Benchmark for CoH4C6O3 (P-1)

Volume
- calculated, r2SCAN+rVV10: 11.38 Å³/atom
- measured: 12.34 Å³/atom (150 K, diffraction)